- CdHgS2 (space group P3m1), +2.4% biaxial strain in the (10-10) plane: r2SCAN lowest optical phonon at the zone centre (negative if imaginary) 30.92 cm⁻¹
- Au2 Bi1 Ga1 Nd2 (space group P-6m2, No. 187): PBEsol energy of formation -0.67 eV/atom
- Sc3Al2N5 (space group R-3m), -1% biaxial strain in the (11-20) plane: PBE calculated smallest direct gap 1.270 eV
- CdCl2 (space group R-3m), +1.5% biaxial strain in the (0001) plane: GW (G₀W₀@PBE) calculated band gap 5.27 eV; vs observed: unstrained CdCl2 (R-3m): band gap = 6.4 eV (single crystal, near-normal-incidence reflectance)
- Ti3SnS8 (space group P-4m2): rev-vdW-DF2 calculated band gap 0.00 eV
- Mg6 S4 Se1 Te1 (space group P3m1, No. 156): PBE hole mass (harmonic mean over directions) 0.476 m_e
- K1 N1 O3 (space group R3m, No. 160), +3% strain along [1-100], no Poisson relaxation: PBE calculated band gap 2.98 eV
- Ge1 S6 Si1 Sn1 (space group Cc, No. 9), -2% equibiaxial strain in (001): HSE06@PBE calculated smallest direct gap 2.894 eV
- Ca2 O8 P2 Sr1 (space group R-3m, No. 166), +3.6% strain along [0001], no Poisson relaxation: vdW-DF-cx calculated band gap 5.35 eV
- ordered WS1.75Se0.25 (space group P3m1, No. 156), -0.5% equibiaxial strain in (0001): optB88-vdW calculated smallest direct gap 1.567 eV
- W2Se3Te, sheet, +2.25% uniaxial strain in its plane, at right angles to a shortest lattice vector: PBE0@PBE calculated band gap 2.40 eV
- C1 Ge1 Si8 (space group Imm2, No. 44): r2SCAN calculated band gap 0.00 eV